Computed values

According to r²SCAN, Sr2GaTaO6 (I4/m) has a calculated density of 7.07 g/cm^3, a formation energy with respect to competing phases of -35 meV atom⁻¹ and a cohesive energy of the solid of 6.19 eV per atom.
At the r²SCAN level, Mg3NiO4 (Pm-3m, no. 221) shows a rigidity modulus of 130 GPa and a Young's modulus E of 314 GPa.
According to r²SCAN0, YSnF7 (P2_1, no. 4) (remark: without LO-TO splitting) has a highest Γ-point phonon frequency of 662 cm⁻¹.
At the vdW-DF3-opt2 level, Cd2SiTe4 (I-4, no. 82) shows a formation energy per atom of -0.22 eV per atom.
According to the Boltzmann equation for a metal (on r²SCAN's electron-phonon coupling, with PBEsol's spin-orbit correction), PbSc4Se3 (I4/mmm, no. 139) has a r2SCAN electron mean free path at 300 K, including any spin-orbit correction of 4.0 nm, a r2SCAN electron-phonon resistivity at 300 K, SOC-corrected where applicable of 49.15 μΩ cm, a ρ(300 K) for 8 nm × 8 nm wire (r2SCAN, SOC-corrected where applicable) of 60.2 μΩ cm, a Drude momentum relaxation time of electrons at 300 K in r2SCAN, with any spin-orbit coupling correction included of 7.3 fs, a ratio of the largest to the smallest principal resistivity of 1.13 and a smallest principal value of the phonon-limited resistivity tensor at 300 K of 45.45 μΩ cm.
At the r²SCAN+rVV10 level, CdIn2S4 (Fd-3m) shows a K_0 of 77 GPa. In the lab, it shows a bulk modulus of 78 GPa (powder, high-pressure X-ray diffraction).
According to r²SCAN, Ba2Pt (R-3m, no. 166) has an atomic volume of 46.0 Å³/atom.
At the Boltzmann equation in r²SCAN+U level, LiV4O5F7 (P1) shows a relative contribution of phonon coherences to the lattice thermal conductivity at 300 K (BTE, r2SCAN+U) of 14.00 % and a mean relative phonon linewidth at 300 K (BTE, r2SCAN+U) of 2.50 %.
According to r²SCAN+rVV10, 2H-AgCoO2 (P63/mmc) has a rigidity modulus of 58 GPa and a Young's modulus E of 158 GPa.
At the r²SCAN+U level, Fe3Si2O8 (P2_1/c, no. 14) shows a calculated band gap of 1.36 eV.
At the r²SCAN+rVV10 level, Hf2Sb3Te (Pnnm, no. 58) shows a formation energy per atom of -0.52 eV per atom.
According to r²SCAN, Ba3Cu4As4 (C2/m, no. 12) has a lowest principal value of ρ_e-ph at 300 K from r2SCAN with any correction for spin-orbit interaction of 21.47 μΩ cm.
At the r²SCAN, from the optical spectrum level, Zr4AlC3 (P6_3/mmc, no. 194) shows a plasma frequency of the Drude term of 3.09 eV.
At the r²SCAN level, Ca5CuSi3 (P6_3/mcm, no. 193) shows an atomic volume of 24.9 Å³/atom.
According to HSE, CuAlGeSe4 (I-4) has a calculated E_g^dir of 2.13 eV and a calculated energy gap including spin-orbit interaction of 1.91 eV. In the lab, CuAlGeSe4 (tetragonal) shows a band gap of 2.34 eV.
At the DD-r²SCANH with spin-orbit coupling level, MgGa2SiN4 (I-42m) shows a difference between the lowest direct and fundamental band gaps (E_dir − E_g) in DD-r2SCANH of 0.17 eV.